| Formula | Symmetry | Case | Method | Result | measured |
|---|---|---|---|---|---|
| Cs2Pb2Si4O11 | P1, #1 | - | r²SCAN | volume 17.5 Å³/atom | - |
| LiCaCl3 | C2/m, #12 | - | r²SCAN | density 2.03 g/cm³; energy above competing phases 19 meV/atom; cohesive energy 3.96 eV/atom | - |
| ThPaPt2 | P21/m | - | r²SCAN | volume 24.3 Å³/atom | - |
| α-quartz silicon(IV) oxide | P3_221, #154 | temperature: 300 | r²SCAN | lattice thermal conductivity in its best direction at 300 K by the Boltzmann equation in r2SCAN 8.88 W/(m K); lattice thermal conductivity in its worst direction at 300 K by the Boltzmann equation in r2SCAN 4.82 W/(m K); ratio of the best direction's lattice thermal conductivity to the worst's at 300 K by the Boltzmann equation in r2SCAN 1.84; mean lattice thermal conductivity with one isotope of each element at 300 K by the Boltzmann equation in r2SCAN 6.20 W/(m K); mean width of the phonons, as a share of their frequency, in r2SCAN at 300 K 1.8 %; share of the lattice thermal conductivity that is tunnelling between modes at 300 K by the Boltzmann equation in r2SCAN 6 % | - |
| ScAl7 | Fm-3m, #225 | - | GGA-PBEsol | volume 16.7 Å³/atom | - |
| MgAl2SiAs4 | I-4, #82 | - | r2SCAN+rVV10 | computed least direct gap 1.48 eV | - |
| CsUO3Cl | C2/m, #12 | - | r²SCAN | volume 27.6 Å³/atom | CsUO3Cl (P21/m): volume 22.59 Å³/atom (296 K, diffraction) |
| scheelite-type sodium technetate(VII) | - | - | r²SCAN | density 3.74 g/cm³; energy above competing phases -143 meV/atom; cohesive energy 4.89 eV/atom | - |
| CaYTe2 | P4/mmm, #123 | - | GGA-PBEsol | resistivity at 300 K of a square wire 8 nm wide 37.0 μΩ cm | - |
| NaLaO2 (sodium lanthanum oxide) | R-3m, #166 | - | HSE06 | computed least direct gap 5.86 eV | - |
| Cs2ThO3 (caesium thorate) | C2/m, #12 | - | DD-r2SCANH with spin-orbit coupling | excess of the least direct gap over the band gap by DD-r2SCANH 0.06 eV | - |
| Cs2TlBiBr6 | P21/c | - | r2SCAN+rVV10 | energy of formation -1.38 eV/atom | - |
| BaAgH3 | Pm-3m | - | r²SCAN | volume 13.8 Å³/atom | - |
| CuI (copper monoiodide) | P3m1, #156 | - | r2SCAN+rVV10 | net moment 0.00 μB/atom | - |
| KTaTe2 | P-6m2, #187 | element: Te | a learned potential, harmonic, on a structure that the potential relaxed and DFT didn't | lowest optical phonon at Γ (negative if imaginary) by a learned potential 94 cm⁻¹; highest phonon at Γ without the LO shift by a learned potential 222 cm⁻¹; lowest phonon among the waves that double the cell (negative if imaginary) by a learned potential 27 cm⁻¹; most imaginary phonon (negative, or 0 if there is none) by a learned potential 0 cm⁻¹; top of the phonon spectrum by a learned potential 222 cm⁻¹; mean phonon frequency by a learned potential 132 cm⁻¹ | - |
| Mg2Al | P-62m, #189 | - | GGA-PBE | energy of formation 0.00 eV/atom | - |